DFT results

tristrontium aluminate (Sr3Al2O6) (space group No. 139), biaxially strained by +1.6% in the (001) plane; r2SCAN meta-GGA (remark: without LO-TO splitting); highest-frequency Γ mode without LO–TO splitting 753 1/cm
BaCrF6 (space group R-3m); r2SCAN meta-GGA (remark: without LO-TO splitting); highest-frequency Γ mode without LO–TO splitting 618 1/cm
KBrCl2 (space group No. 194); DFT-LDA (remark: without LO-TO splitting); highest-frequency Γ mode without LO–TO splitting 318 1/cm
Li2O (space group P42/mnm), -1.2% biaxial strain in the (110) plane; DFT (PBEsol) (remark: without LO-TO splitting); highest-frequency Γ mode without LO–TO splitting 720 1/cm [experimental value: unstrained Li2O (antifluorite, Fm-3m): highest zone-centre phonon = 520 cm⁻¹ (powder, Raman spectroscopy)]
La2Ni2O3N (space group No. 69); MACE-MPA-0 (machine-learned potential) (remark: without LO-TO splitting); highest-frequency Γ mode without LO–TO splitting 528 1/cm
Cd2HgZnSe3S (space group Pmm2), -1.2% biaxial strain in the (001) plane; PET-MAD-S 1.6 (machine-learned potential) (remark: without LO-TO splitting); highest-frequency Γ mode without LO–TO splitting 270 1/cm
AlScCu2O2Te2 (space group No. 99); DFT (PBEsol) (remark: without LO-TO splitting); highest-frequency Γ mode without LO–TO splitting 560 1/cm
barium germanate (BaGeO3) (space group No. 148); DFT (PBEsol) (remark: without LO-TO splitting); highest-frequency Γ mode without LO–TO splitting 667 1/cm
Ag4Zn2Si2Se3S5 (space group No. 1), ε_[100] = +1.5%, uniaxial; DFT (PBEsol) (remark: without LO-TO splitting); highest-frequency Γ mode without LO–TO splitting 494 1/cm
palladium diantimonide (PdSb2) (space group No. 58); WC (remark: without LO-TO splitting); highest-frequency Γ mode without LO–TO splitting 209 1/cm
ordered In0.5Al0.5P (space group No. 156), under 2 GPa pressure; GFN1-xTB (tight binding) (remark: without LO-TO splitting); highest-frequency Γ mode without LO–TO splitting 390 1/cm
ZrRuTe (space group No. 216), ε_[111] = +0.8%, uniaxial; r2SCAN meta-GGA (remark: without LO-TO splitting); highest-frequency Γ mode without LO–TO splitting 211 1/cm
Zr2CO (space group No. 123); rev-vdW-DF2 (remark: without LO-TO splitting); highest-frequency Γ mode without LO–TO splitting 522 1/cm
RuWO4 (space group I41md); DFT (PBEsol) (remark: without LO-TO splitting); highest-frequency Γ mode without LO–TO splitting 875 1/cm
HfRuAl2 (space group No. 216); PET-MAD-S 1.6 (machine-learned potential) (remark: without LO-TO splitting); highest-frequency Γ mode without LO–TO splitting 326 1/cm
Ni2Co3 (space group No. 166); MACE-MPA-0 (machine-learned potential) (remark: without LO-TO splitting); highest-frequency Γ mode without LO–TO splitting 255 1/cm